Within DFT-PBE, CdMg2S6Zn3 (P3m1, trigonal) is found to have a calculated max. energy gap near EF of 1.920 eV and a calculated E_gap (HOMO-LUMO) of 1.920 eV. A neutral carbon vacancy (V_{C}) in C2HgPbTi4 (P-6m2, hexagonal) (supercell size: 32 atoms, reference: pure elements) was studied in optB88-vdW (remark: doubtful: it includes the strain energy of another functional's geometry), where its E_f equals 3.44 eV. Within MACE-MPA-0 (machine-learned potential), a neutral O vacancy (next to 3 Hf and 1 Zr) in Hf2ZrTiO8 (Pm) (24-atom cell, from the pure elements) is found to have an E_f of 5.93 eV. Within DFT (LDA), an isolated sheet of ordered GeS0.25Te0.5Se0.25 is found to have a calculated band-gap energy of 0.76 eV. Within DFT-r2SCAN, an aluminum-for-silicon substitution (Al_{Si}) (site 1 of 3) in ordered Ge1.5Si1.5N4 (Pm, monoclinic) (substituted fraction x = 1/6) (remark: doubtful: it includes the strain energy of another functional's geometry) is found to have a ΔE_sub of 1.19 eV. A (11-20)-oriented surface of ordered In0.5Ga0.5N (R-3m, rhombohedral) (9.4 Å thick film) was studied in WC, where its work function equals 4.74 eV. ordered BiSbS0.5TeSe1.5 (Cm, monoclinic) was studied in HSE06@PBE (remark: doubtful: the step to a band edge, which was taken from another method's bands, may not hold here), where its calculated band-gap energy equals 0.00 eV. AlGa2N3 (Cmc2_1, orthorhombic) was studied in r2SCAN+D3(BJ), where its incompressibility equals 206 GPa. Within HSE06@PBE, the (010) surface of Ge3SSeTe (Cm) (6.0 Å film) is found to have an IP of 5.32 eV. Within DFT-r2SCAN, a (110)-oriented surface of rutile tin dioxide (13.5 Å thick film) is found to have an IP of 7.84 eV. Experimentally, SnO2 (P42/mnm) has an ionisation energy of 7.9 eV (valence band maximum relative to vacuum). Within optB88-vdW, a (110)-oriented surface of zinc-blende Si0.5Ge0.5 (H-terminated 7.8 Å slab) is found to have an IP of 4.86 eV. BaMg2Tl (Fm-3m) was studied in DFT-r2SCAN, where its calculated band-gap energy equals 0.00 eV. rock-salt titanium carbide (Fm-3m, cubic) was studied in GFN1-xTB (tight binding), where its Hill-averaged shear modulus GH equals 140.6 GPa, its VRH-averaged elastic modulus E equals 359.9 GPa, its c11 equals 463.5 GPa, its c12 equals 177.6 GPa, its c44 equals 139.0 GPa and its isotropic Poisson ratio (VRH) equals 0.280. Experiment gives TiC (Fm-3m) a shear modulus of 186 GPa (face centered cubic), a Young's modulus of 450 GPa, a C11 of 500 GPa (NaCl structure), a C12 of 110 GPa (single crystal), a C44 of 178 GPa (single crystal, 298 K) and a Poisson's ratio of 0.19 (ceramic, 298 K, hot-pressed, pulse echo overlap). Neutral magnesium on the sulfur site (Mg_{S}) (next to 6 Mg) in Mg5S6Zn (C2/m, monoclinic) (24 atoms/cell) was studied in DFT-HSE06 (remark: doubtful), where its calculated max. energy gap near EF equals 1.475 eV and its cell spin magnetic moment equals 0.018 Bohr magnetons. Within DFT (LDA), B substituting for C (next to 1 Si) in ZrSiC2 (R3m) (under +3.6% of biaxial strain in the (0001) plane (on the ordered crystal's own axes), 1 in 14) is found to have a calculated max. energy gap near EF of 0.820 eV and a calculated E_gap (HOMO-LUMO) of 0.000 eV. An antimony-for-selenium substitution (Sb_{Se}) (site 1 of 4) in a sheet of ordered Hf0.75Ti0.25Se2 (substituted fraction x = 1/24) was studied in DFT-PBEsol, where its calculated max. energy gap near EF equals 0.212 eV and its calculated E_gap (HOMO-LUMO) equals 0.000 eV.